Formula, Space group, System, Theory, Remark, Result, expt.
orthorhombic VMoGe4, Cmmm, -, GGA-PBEsol, -, "average DOS within approximately ±0.2 eV of the Fermi level 0.408 states/eV per atom; Voigt–Reuss–Hill shear modulus 127.8 GPa; Young's modulus E in the Hill approximation 304.4 GPa; unscreened plasma energy averaged over polarisation directions 3.563 eV; product of resistivity and electron mean free path, averaged over directions 16.57 10⁻¹⁶ Ω m²; VRH Poisson's ratio 0.191", -
orthorhombic Cd2Hg2ZnSe5, Imm2, -, PET-OMat-S (machine-learned potential), without LO-TO splitting, top zone-centre optical mode 194 1/cm, -
monoclinic ZrSe2I2, C2/m, -, optB88-vdW, -, calculated bandgap energy 1.10 eV, -
tetragonal InAl4P5, I-4, -, GGA-PBEsol, -, volume per atom 21.3 Å^3/atom, -
WNi6Zn, P4/mmm, -1% biaxial strain in the (001) plane, HSE06 hybrid DFT, -, softest optical mode frequency at q = 0 (negative if unstable) 129.3 1/cm, -
tetragonal MgNaAgSnS4, I-4, "ε_[001] = +0.8%, uniaxial", GGA-PBEsol, without LO-TO splitting, top zone-centre optical mode 344 1/cm, -
Fe2As2O7, C2/m, -, optB86b-vdW, -, average DOS within approximately ±0.4 eV of the Fermi level 0.498 states/eV per atom; spin polarization near the Fermi level -97.27 %; largest local spin magnetic moment μ_spin 3.621 Bohr magnetons, -
orthorhombic Na5H4Cl, Immm, -, SOGGA, -, Voigt–Reuss–Hill shear modulus 17.19 GPa; Young's modulus E in the Hill approximation 41.66 GPa; VRH Poisson's ratio 0.212; longitudinal wave velocity of the polycrystalline aggregate 5.404 km s⁻¹; transverse sound velocity vt of the polycrystalline aggregate 3.267 km s⁻¹, -
tetragonal Sr2CaZn3, P4/mmm, -, GGA-PBEsol, -, out-of-plane (c-axis) ρλ product 19.54 10⁻¹⁶ Ω m², -
AlB2, P6/mmm, -, HISS, -, average DOS within approximately ±0.2 eV of the Fermi level 0.102 states/eV per atom, -
tetragonal Ga4Al2P3As3, P-4m2, "+4.5% strain along the [100] axis, no transverse cell relaxation", r2SCAN meta-GGA, -, average nearest-neighbor distance 2.424 Å; distance from arsenic to the closest atom in its first coordination shell 2.453 Å; longest As bond length in the first coordination shell 2.494 Å, -
cubic VRh, Pm-3m, at the lattice parameters of VCo, DFT-LDA, -, net magnetic moment μ 0.42 Bohr magnetons per atom, -
trigonal SrLi2S2, P-3m1, -, vdW-DF3-opt2, -, Debye characteristic temperature from elastic data 421.8 K, -
hexagonal SrPdO3, P6322, -, GGA-PBEsol, -, softest optical mode frequency at q = 0 (negative if unstable) 45.73 1/cm; average ε∞ 5.164; long-wavelength refractive index n∞ averaged over polarisation directions 2.272, -
monoclinic KLiSnS2, C2/m, pressurized to 1 GPa, PET-MAD-S 1.6+D3(BJ) (machine-learned potential), -, volume per atom 24.4 Å^3/atom, -
tetragonal PtNi5Sn2, I4/mmm, -, GGA-PBEsol, -, formation energy -0.26 eV/atom, -
tetragonal LaCdAsO, P4/nmm, -, r2SCAN+rVV10, -, formation energy -2.04 eV/atom, -
tetragonal CaInAlTe4, P4/nbm, -, r2SCAN meta-GGA, doubtful, average ε∞ 8.168; long-wavelength refractive index n∞ averaged over polarisation directions 2.858, -
rhombohedral SrCu4Sb2, R-3m, at the lattice parameters of SrCu4As2, PET-OMat-S (machine-learned potential), without LO-TO splitting, top zone-centre optical mode 236 1/cm, -
L12 CoPd3, -, -, GGA-PBEsol, -, net magnetic moment μ 0.79 Bohr magnetons per atom, CoPd3 (phase not stated): saturation moment per atom = 0.84 μB
orthorhombic MgGa2GeN4, Pmm2, -, DFT-LDA, -, electron band mass 0.20 m_e, -
orthorhombic Cr2FeAl, Pmmm, -2.4% (001) biaxial strain, PET-OMat-S (machine-learned potential), -, volume per atom 11.6 Å^3/atom, -
Cs2HgGeCl6, Fm-3m, -, HSE06 hybrid DFT, -, ρ_calc 4.139 g/cm3; average nearest-neighbor distance 2.865 Å; unit-cell parameter a 10.64 Å; average Hg-site bond length (6 nearest neighbors) 2.689 Å, -
trigonal CoCu2Sn2, P3m1, pressurized to 16 GPa, HSE06 hybrid DFT, -, calculated bandgap energy 0.00 eV, -
trigonal Ti5W4, P-3m1, -, r2SCAN+SOC, -, volume per atom 16.2 Å^3/atom, -
rock-salt zirconium nitride, Fm-3m, +0.8% (110) biaxial strain, AM05, -, calculated bandgap energy 0.00 eV, "unstrained ZrN (Fm-3m): band gap = 0 eV (a metal, no gap)"
Pt3S2SeOTe2, Cm, -, optPBE-vdW, -, formation energy -0.35 eV/atom, -
rhombohedral CsRb2Na3Bi2, R-3m, -, MACE-MPA-0 (machine-learned potential), -, volume per atom 46.4 Å^3/atom, -
trigonal YScCu2Ge2, P3m1, -, GGA-PBEsol, without LO-TO splitting, top zone-centre optical mode 258 1/cm, -
rhombohedral Co4P4Se3S, R3, -, PBEsol+U, -, hole eff. mass (directional harmonic avg.) 0.313 m_e; Voigt–Reuss–Hill shear modulus 121.9 GPa; Young's modulus E in the Hill approximation 289.3 GPa; highest zone-center phonon frequency of the computed cell 438.6 1/cm; ΔE_mix vs. P213 CoPS and P213 CoPSe 10.67 meV atom⁻¹; VRH Poisson's ratio 0.187, -
MgNiPtZn, F-43m, -, rMS-RPBEl, "doubtful: a missing or small moment may come from starting with too little spin, or none", formation energy -0.44 eV/atom, -
rhombohedral Ge3H12GaN, R3m, -, PET-MAD-S 1.6+D3(BJ) (machine-learned potential), -, softest optical mode frequency at q = 0 (negative if unstable) -88.91 1/cm, -